{"formula": "MnFe2Co", "sg": "Pmmm, No. 47", "xc": "PET-OMat-S (machine-learned potential)", "volume per atom [A^3/atom]": 11.2}
{"formula": "fcc platinum", "xc": "GFN1-xTB (tight binding)", "volume per atom [A^3/atom]": 17.3, "expt.": "volume = 15.08 Å³/atom (diffraction)"}
{"formula": "GeC", "sg": "Cm", "case": "-1.2% uniaxial strain along [010]", "xc": "PET-OMAD-S (machine-learned potential)", "volume per atom [A^3/atom]": 12.2}
{"formula": "MoSnS4", "sg": "P-4m2, No. 115", "xc": "PBEsol", "volume per atom [A^3/atom]": 18.7}
{"formula": "cubic perovskite lanthanum aluminate", "case": "uniaxial [111] strain of +3%", "xc": "PET-OMAD-S (machine-learned potential)", "volume per atom [A^3/atom]": 11.1, "expt.": "unstrained LaAlO3 (Pm-3m): volume = 11.11 Å³/atom (diffraction)"}
{"formula": "AgZn2InSe4", "sg": "I-42m, No. 121", "xc": "PET-OMAD-S (machine-learned potential)", "volume per atom [A^3/atom]": 24.7}
{"formula": "Cs2AuInBr6", "sg": "Fm-3m", "case": "at 1.5 GPa", "xc": "PBEsol", "volume per atom [A^3/atom]": 31.2}
{"formula": "MnNbSb2", "sg": "P-3m1, No. 164", "xc": "PBE", "volume per atom [A^3/atom]": 21.3}
{"formula": "La2PdSiO6", "sg": "P4/mmm", "xc": "SevenNet-0 (machine-learned potential)", "volume per atom [A^3/atom]": 12.3}
{"formula": "CeFeCoGe2", "sg": "I-4m2, No. 119", "case": "-1% (001) biaxial strain", "xc": "PET-OMat-S (machine-learned potential)", "volume per atom [A^3/atom]": 16.3}
{"formula": "zinc-blende AlP", "sg": "F-43m", "xc": "PBEsol+D3(BJ)", "volume per atom [A^3/atom]": 20.0}
{"formula": "Sn2ZnO3", "sg": "C2/m", "xc": "r2SCAN", "volume per atom [A^3/atom]": 16.2}
{"formula": "Zn3P2", "sg": "Ia-3", "case": "at 20 GPa", "xc": "PET-OMAD-S (machine-learned potential)", "volume per atom [A^3/atom]": 15.1, "expt.": "Zn3P2 (P42/nmc) at ambient pressure: volume = 18.59 Å³/atom (diffraction)"}
{"formula": "Ti3Mo4", "sg": "C2/m, No. 12", "xc": "PBE", "volume per atom [A^3/atom]": 16.0}
{"formula": "SbSBr", "sg": "Pnma", "xc": "r2SCAN+D3(BJ)", "volume per atom [A^3/atom]": 26.8, "expt.": "volume = 26.18 Å³/atom (diffraction)"}
{"formula": "ordered Ge0.1Si0.9", "sg": "R3m, No. 160", "case": "-1.5% (0001) biaxial strain", "xc": "Tersoff (force field)", "volume per atom [A^3/atom]": 19.8}
{"formula": "CuC5N3H4S", "sg": "P2_1, No. 4", "xc": "PBE+D3(BJ)", "volume per atom [A^3/atom]": 11.4, "expt.": "volume = 12.08 Å³/atom (293 K, diffraction)"}
{"formula": "KBe2BO3F2", "sg": "R32", "case": "started as R32", "xc": "PBEsol", "volume per atom [A^3/atom]": 11.8, "expt.": "volume = 11.78 Å³/atom (diffraction)"}
{"formula": "Nb3WO8", "sg": "P2/m, No. 10", "case": "at 20 GPa", "xc": "MACE-MPA-0 (machine-learned potential)", "volume per atom [A^3/atom]": 11.1}
{"formula": "HfCo2", "sg": "Fd-3m, No. 227", "case": "at 3 GPa", "xc": "PBE", "volume per atom [A^3/atom]": 13.2, "expt.": "HfCo2 (Fd-3m) at ambient pressure: volume = 13.68 Å³/atom (diffraction)"}
{"formula": "Y3Al2", "sg": "P42/mnm", "xc": "r2SCAN", "volume per atom [A^3/atom]": 26.0}
{"formula": "PbGeHf2O6", "sg": "P4/mmm, No. 123", "xc": "PBEsol", "volume per atom [A^3/atom]": 13.7}
{"formula": "ordered Sn0.5Ge0.5", "sg": "Pm, No. 6", "xc": "PBE", "volume per atom [A^3/atom]": 30.5}
{"formula": "RbBiO3", "sg": "Pm-3m, No. 221", "case": "uniaxial [110] strain of -0.8%", "xc": "PET-OMat-S (machine-learned potential)", "volume per atom [A^3/atom]": 16.3}
{"formula": "Li2Ag4PtNi", "sg": "R-3m, No. 166", "xc": "PET-OMat-S (machine-learned potential)", "volume per atom [A^3/atom]": 15.5}
{"formula": "L12 Cu3Al", "sg": "Pm-3m, No. 221", "xc": "EAM (force field)", "volume per atom [A^3/atom]": 12.0}
{"formula": "sulfur", "sg": "P3_121, No. 152", "xc": "PET-MAD-S 1.6 (machine-learned potential)", "remark": "doubtful: it relaxed to a cell whose proportions differ from the given one's by over 8%", "volume per atom [A^3/atom]": 27.6, "expt.": "S (Fddd): volume = 25.32 Å³/atom (diffraction)"}
{"formula": "GaAl4BN6", "sg": "Cm, No. 8", "case": "at 3 GPa", "xc": "PBE", "volume per atom [A^3/atom]": 9.9}
{"formula": "TaW3S7Te", "sg": "Cm, No. 8", "xc": "PBE+D3(BJ)", "volume per atom [A^3/atom]": 18.6}
{"formula": "fcc copper", "xc": "r2SCAN", "volume per atom [A^3/atom]": 11.5, "expt.": "volume = 11.81 Å³/atom (diffraction)"}
{"formula": "ordered PbS0.5Se0.5", "sg": "R-3m, No. 166", "case": "at 0.5 GPa", "xc": "rev-vdW-DF2", "volume per atom [A^3/atom]": 27.6}
{"formula": "ordered Ta0.5Nb0.5N", "sg": "P-6m2, No. 187", "xc": "vdW-DF-C09", "volume per atom [A^3/atom]": 10.5}